{"compound": "LiCrGe2O6", "space_group": "P2_1/c, #14", "method": "MS2", "unit cell dimension a [Å]": 9.546, "cell parameter along the b axis [Å]": 8.726, "c-axis lattice parameter [Å]": 5.343, "unit cell parameter beta [°]": 102.99, "experiment": "a = 9.792, b = 8.715, c = 5.335 Å (monoclinic pyroxene, low-temperature, 2 K, neutron powder diffraction, on the paper's own axes)"}
{"compound": "spinel ZnCr2S4", "space_group": "Fd-3m", "method": "revTPSS", "unit cell dimension a [Å]": 9.971, "experiment": "a = 9.983 Å (spinel)"}
{"compound": "lanthanum oxytelluride", "space_group": "I4/mmm, #139", "method": "r²SCAN+rVV10", "unit cell dimension a [Å]": 4.116, "c-axis lattice parameter [Å]": 13.059, "experiment": "a = 4.119, c = 13.085 Å (powder X-ray diffraction)"}
{"compound": "beta′-Ni2TiAl", "method": "MS2", "unit cell dimension a [Å]": 5.841, "experiment": "a = 5.85 Å (L2_1 (Heusler))"}